{"compound": "Pb2TiNbO6", "space_group": "P4/mmm, no. 123", "system": "ε_[110] = -3%, uniaxial", "method": "MACE-MPA-0 (machine-learned potential)", "mean atomic volume [Å³/atom]": 13.2}
{"compound": "In2GaN3", "space_group": "P-3m1, no. 164", "system": "ε_biax = +0.75% in the (10-10) plane", "method": "GFN1-xTB (tight binding)", "mean atomic volume [Å³/atom]": 13.2}
{"compound": "In2AlSb2As", "space_group": "P3m1", "method": "DFT (PBEsol)", "mean atomic volume [Å³/atom]": 30.7}
{"compound": "Nd2Ni5Pb", "space_group": "Cmcm, no. 63", "method": "DFT (PBE)", "mean atomic volume [Å³/atom]": 18.1}
{"compound": "Ca2TiSnO6", "space_group": "P4/mmm", "method": "PET-OMat-S (machine-learned potential)", "mean atomic volume [Å³/atom]": 12.6}
{"compound": "AlN", "space_group": "F-43m, no. 216", "system": "ε_[001] = -1%, uniaxial", "method": "MEAM (force field)", "mean atomic volume [Å³/atom]": 10.4, "measured": "unstrained AlN (P63mc): volume 10.43 Å³/atom (diffraction)"}
{"compound": "L12 Ti3Au", "method": "r2SCAN meta-GGA", "mean atomic volume [Å³/atom]": 16.7, "measured": "volume 17.83 Å³/atom (diffraction)"}
{"compound": "Na2MnGeS4", "space_group": "I-42m, no. 121", "system": "ε_biax = -3.6% in the (110) plane", "method": "DFT (PBEsol)", "mean atomic volume [Å³/atom]": 18.9}